formula; space group; system; method; remark; result; experimental value
orthorhombic Hf1 O8 Ti1 W2; Pmmm; (010)-plane biaxial strain: -1.6%; DFT-r2SCAN; -; "distance from oxygen to the furthest atom in its first coordination sphere 2.030 Å; ε_zz (z normal to the (010) plane) 0.686 %"; -
rhombohedral Ba2 La1 O6 Ta1; R-3; pressure: 8 GPa; PBE0@PBE; -; calculated bandgap 6.14 eV; -
trigonal Ga2 In1 P3; P3m1; -; DFT-PBEsol; -; "modulus of rigidity (Hill average) 43.55 GPa; VRH-averaged elastic modulus E 109.8 GPa; elastic stiffness c11 139.6 GPa; elastic stiffness c12 45.69 GPa; elastic stiffness c13 40.00 GPa"; -
monoclinic C5 Hf5 O2; C2/m; -; AM05; -; ΔE_f -1.32 eV per atom; -
cubic Ag3 Na1 S2; Fd-3m; -; HSE06@PBE; -; calculated bandgap 2.10 eV; -
TaN; P63/mmc; -; LAK; -; DOS near E_F (about ±0.2 eV) 0.237 states/eV per atom; -
O1 Sn1; -; 2D form; DFT-PBE; -; EA 2.41 eV; -
SnPbSSe; -; sheet, +0.75% biaxial strain in its plane; HSE06@PBE; -; calculated lowest direct band-gap energy E_dir 1.812 eV; -
rhombohedral As2 Ga4 In1 Sb3; R3m; -; PET-MAD-S 1.6 (machine-learned potential); -; ΔE_f -0.26 eV per atom; -
cubic Co1 Fe1 Ge1 V1; F-43m; -; PET-OMat-S (machine-learned potential); -; cell volume per atom 11.9 Å³/atom; -
orthorhombic F3 I1 Sn2; Cmcm; uniaxially strained by +1% along [100]; DFT-PBEsol; -; CBM effective mass 0.38 m₀; -
rutile (TiO2); -; (100)-plane biaxial strain: +1.5%; GFN1-xTB (tight binding); -; softest optical mode frequency at q = 0 (negative if unstable) -197.9 1/cm; -
Sr2CuWO6; I4/m; +3% uniaxial strain along [100], other dimensions held; DFT-PBE; doubtful; "DOS near E_F (about ±0.2 eV) 0.121 states/eV per atom; spin polarization near the Fermi level -72.40 %"; -
tetragonal C4 Nb1 Si3; P-4m2; -; GFN1-xTB (tight binding); -; "elastic stiffness c33 264.5 GPa; elastic stiffness c44 83.73 GPa; VRH Poisson's ratio 0.294; speed of sound (longitudinal, polycrystalline) 8.436 km/s; transverse sound velocity v_t of the polycrystalline aggregate 4.559 km/s; θ_D from the mean sound velocity 662.5 K"; -
rhombohedral Ag1 Nb1 O3; R3c; -; MACE-MPA-0 (machine-learned potential); -; cell volume per atom 12.9 Å³/atom; Ag1 Nb1 O3 (Pbcm): volume = 12.15 Å³/atom (292 K, diffraction)
rhombohedral C1 Hf2 N1; R-3m; uniaxially strained by +2% along [0001]; DFT (LDA); -; "cell length a 3.187 Å; c 15.99 Å; crystal density 13.57 g/cc; average nearest-neighbor distance 2.266 Å; minimum first-shell coordination distance d_min of C 2.260 Å; distance from carbon to the furthest atom in its first coordination sphere 2.260 Å"; -
trigonal C5 Si5 Sn1 Zr1; P3m1; -; DFT-PBEsol; -; calculated bandgap 0.00 eV; -
Ga4Sb3As; P-43m; -2% uniaxial strain along [001]; PBE+D3(BJ); -; DOS near E_F (about ±0.2 eV) 0.020 states/eV per atom; -
rhombohedral As2 Pb1 S2 Te2; R3m; -; DFT (LDA); -; ΔE_f -0.09 eV per atom; -
Au; -; uniaxially strained by +1.6% along [001]; EAM (force field); -; "strain energy per atom 0.765 meV/atom; axial stress under uniaxial loading (tensile positive) 1.007 GPa"; -
trigonal Cd1 Mg1 S4 Zn2; P3m1; (0001)-plane biaxial strain: +0.75%; DFT-r2SCAN; -; cell volume per atom 21.9 Å³/atom; -
trigonal Mo4 S7 Se1; P3m1; (0001)-plane biaxial strain: -1.5%; DFT (LDA); -; CBM effective mass 0.54 m₀; -
trigonal B1 N2 Sc1; P3m1; -; DFT-PBEsol; -; softest optical mode frequency at q = 0 (negative if unstable) 162.5 1/cm; -
monoclinic Mo1 W7; C2/m; (001)-plane biaxial strain: +2.4%; DFT (LDA); -; DOS near E_F (about ±0.2 eV) 0.518 states/eV per atom; -